Calculated properties

formula & symmetry & case & functional & remark & calculated bandgap energy [eV] & expt. \\
\hline
Rb$_{2}$SbBr$_{6}$ & Fm$\bar{3}$m, No. 225 & - & RPBE & - & 0.00 & - \\
SbCoO2S & Pmm2 & - & rev-vdW-DF2 & not the ground state & 0.00 & - \\
Sr$_{2}$ZrTiO$_{6}$ & P4mm, No. 99 & - & HSEsol & - & 3.42 & - \\
MgCoGeO$_{4}$ & Imma, No. 74 & -0.5% biaxial strain in the (010) plane & DFT-PBEsol & - & 0.56 & - \\
Ti$_{2}$VMoN$_{2}$ & Imm2, No. 44 & +1% uniaxial strain along [010] & DFT-PBEsol & - & 0.00 & - \\
Cd$_{2}$ZnSeTe$_{2}$ & P3m1, No. 156 & - & GW (G0W0 from PBE) & - & 0.96 & - \\
SnVSe$_{4}$ & Pc, No. 7 & - & DFT-PBE & - & 0.00 & - \\
trigonal Ge2TaSbTe5 & P3m1 & - & rev-vdW-DF2 & - & 0.00 & - \\
TiSnS$_{4}$ & P$\bar{3}$m1, No. 164 & - & HSEsol & - & 0.97 & - \\
SrTiO3 & Amm2 & - & GW (G0W0 from LDA) & - & 3.50 & SrTiO3 (Pm-3m): band gap = 3.2 eV (298 K) \\
WN & P6$_{3}$mc, No. 186 & -1% uniaxial strain along [0001] & DFT-PBEsol & - & 0.00 & - \\
HfSnSe$_{2}$Te$_{2}$ & - & 2D slab & HSE03 & - & 0.00 & - \\
PbSiP$_{2}$ & R3m, No. 160 & at 2 GPa & DFT-HSE06 & - & 0.30 & - \\
TiZnGa2 & P4/mmm & +1.5% uniaxial strain along [001] & DFT-PBE & - & 0.00 & - \\
Sb$_{4}$Bi$_{3}$Cl$_{3}$ & C2/m, No. 12 & - & DFT-PBE & - & 0.00 & - \\
HfSi$_{2}$N$_{4}$ & P2$_{1}$/m, No. 11 & - & HSE06@PBE & - & 3.58 & - \\
GaInN$_{2}$ & R$\bar{3}$m, No. 166 & - & GW (G0W0 from PBE) & - & 1.14 & In0.5Ga0.5N (alloy, wurtzite, P63mc): band gap = 1.75 eV (film, 295 K, optical absorption) \\
alpha-BeSO$_{4}$ & - & -1% uniaxial strain along [110] & HSE06+D3(BJ) & - & 9.06 & - \\
Cs2Cu2TiSe4 & P42/mcm & at 2 GPa & DFT-PBE & - & 1.32 & - \\
TiPtSi & F$\bar{4}$3m, No. 216 & - & WC & - & 0.90 & - \\
TiSiO$_{4}$ & Cmmm, No. 65 & - & DFT-HSE06 & - & 2.64 & - \\
PtSe$_{2}$ & - & 2D slab, +2.4% uniaxial strain in its plane, at right angles to a shortest lattice vector, other dimensions held & GLLB-SC & - & 1.89 & - \\
TiTaSi$_{2}$ & P$\bar{6}$m2, No. 187 & -2.4% biaxial strain in the (010) plane & DFT (LDA) & - & 0.00 & - \\
Hf$_{2}$ZrTi$_{2}$N$_{5}$ & I4/mmm, No. 139 & - & DFT-PBEsol & - & 0.00 & - \\